Simulation summary

* rhombohedral ordered Hf0.25Zr0.75S2 [#166], 7.5 GPa: optB88-vdW density of states within about 0.4 eV of the Fermi level 0.239 states/eV per atom
* hexagonal LiZnC12 [#191], fixed LiMgC12 cell: PBE density of states within about 0.4 eV of the Fermi level 0.179 states/eV per atom, elastic constant C11 832.8 GPa, elastic constant C12 105.8 GPa, elastic constant C13 75.64 GPa, elastic constant C33 -12.86 GPa, elastic constant C44 25.60 GPa
* hexagonal ZrMoCS [#187], (0001) plane strained biaxially by +1%: AM05 density of states within about 0.4 eV of the Fermi level 0.518 states/eV per atom
* trigonal Bi2Se [#164], under biaxial strain of +3% in the (10-10) plane, other dimensions fixed: r2SCAN (remark: doubtful) density of states within about 0.4 eV of the Fermi level 0.461 states/eV per atom, energy relative to the unstrained cell 12.49 meV/atom
* hexagonal LaYRh6Sn4 [#191]: BLYP (remark: doubtful) density of states within about 0.4 eV of the Fermi level 0.412 states/eV per atom
* tetragonal SrLa2Cu2O6 [#139], -3% strain along the [100] axis, no transverse cell relaxation: PBEsol density of states within about 0.4 eV of the Fermi level 0.155 states/eV per atom, energy relative to the unstrained cell 11.10 meV/atom, uniaxial stress, positive in tension -9.181 GPa
* rhombohedral Ge3Si5C5Sn3 [#160], (0001) plane strained biaxially by +1.5%: PBEsol density of states within about 0.4 eV of the Fermi level 0.107 states/eV per atom
* NbTiSi4 [C2/m], +1.5% biaxial strain in the (001) plane, other dimensions held: PBE density of states within about 0.4 eV of the Fermi level 0.426 states/eV per atom
* Mo3ReS8 [P-6m2], -1.5% biaxial strain in the (0001) plane: PBE+D3(BJ) density of states within about 0.4 eV of the Fermi level 0.238 states/eV per atom, energy relative to the unstrained cell 5.069 meV/atom, mean in-plane stress, positive in tension -3.391 GPa
* trigonal VPtS2Se2 [#156], fixed SnPtS2Se2 cell: PBE density of states within about 0.4 eV of the Fermi level 0.550 states/eV per atom, spin polarisation near the Fermi level 75.82 %, largest spin moment on one atom 1.402 μB
* trigonal VSSe [#156], (0001) plane strained biaxially by +2%: PBE+D3(BJ) density of states within about 0.4 eV of the Fermi level 0.476 states/eV per atom, spin polarisation near the Fermi level -19.56 %, largest spin moment on one atom 0.844 μB, energy relative to the unstrained cell 7.840 meV/atom, mean in-plane stress, positive in tension 3.629 GPa
* rhombohedral In4B3P7 [#160]: PBE density of states within about 0.4 eV of the Fermi level 0.065 states/eV per atom
* monoclinic SnGeGaSb3Te8 [#6]: LDA density of states within about 0.4 eV of the Fermi level 0.407 states/eV per atom
* tetragonal CrMnCuGa [#99], 12 GPa: PBE density of states within about 0.4 eV of the Fermi level 0.523 states/eV per atom, largest spin moment on one atom 2.889 μB
* orthorhombic La3FeAl2O9 [#65]: r²SCAN+rVV10 density of states within about 0.4 eV of the Fermi level 0.141 states/eV per atom, spin polarisation near the Fermi level -78.76 %
* Al2B2N3Sb [P3m1]: TPSS density of states within about 0.4 eV of the Fermi level 0.104 states/eV per atom
* trigonal AlB2P3 [#156]: LDA density of states within about 0.4 eV of the Fermi level 0.301 states/eV per atom
* trigonal ordered TiSe1.5Te0.5 [#164], fixed Hf2Se3Te cell: PBE (remark: doubtful) density of states within about 0.4 eV of the Fermi level 0.406 states/eV per atom
* Ta5VC6 [Pmmm]: PBE density of states within about 0.4 eV of the Fermi level 0.400 states/eV per atom
* orthorhombic Hf2TiNbN4 [#31]: PBE density of states within about 0.4 eV of the Fermi level 0.363 states/eV per atom
* monoclinic NbRe3S4Se4 [#6]: LDA density of states within about 0.4 eV of the Fermi level 0.204 states/eV per atom
* tetragonal Au4Al5Sn3 [#111]: PBEsol density of states within about 0.4 eV of the Fermi level 0.313 states/eV per atom
* trigonal Nb4S3Se4Te [#156]: rev-vdW-DF2 density of states within about 0.4 eV of the Fermi level 0.783 states/eV per atom
* cubic MgTi2O4 [#227]: PBE density of states within about 0.4 eV of the Fermi level 0.560 states/eV per atom, spin polarisation near the Fermi level 17.83 %, largest spin moment on one atom 0.283 μB
* trigonal Hf3W3Al2C4 [#164]: LDA density of states within about 0.4 eV of the Fermi level 0.369 states/eV per atom
* tetragonal CuO [#129], fixed SnO cell: LDA density of states within about 0.4 eV of the Fermi level 0.432 states/eV per atom
* HfTi3Si4 [P21/m]: PW91 density of states within about 0.4 eV of the Fermi level 0.385 states/eV per atom
* L10 CoPt, ↑↓↑↓ spin stacking of (100) planes: r2SCAN density of states within about 0.4 eV of the Fermi level 0.705 states/eV per atom, largest spin moment on one atom 2.123 μB; vs measured: CoPt (P4/mmm): ordered moment 1.7 μB (for Co, on a powder)
* Chevrel-phase NaMo6Se8, 2 GPa: PBEsol density of states within about 0.4 eV of the Fermi level 0.549 states/eV per atom
* monoclinic CoNi7Si3Ge [#6], [001] axis strained uniaxially by +2.4%: RPBE density of states within about 0.4 eV of the Fermi level 0.457 states/eV per atom
* tetragonal CoNi4Si10 [#87]: LDA density of states within about 0.4 eV of the Fermi level 0.228 states/eV per atom
* Chevrel phase Mo6CaS8, [0001] axis strained uniaxially by +0.8%: GFN1-xTB (tight binding) density of states within about 0.4 eV of the Fermi level 0.558 states/eV per atom, energy relative to the unstrained cell 0.513 meV/atom, uniaxial stress, positive in tension 1.181 GPa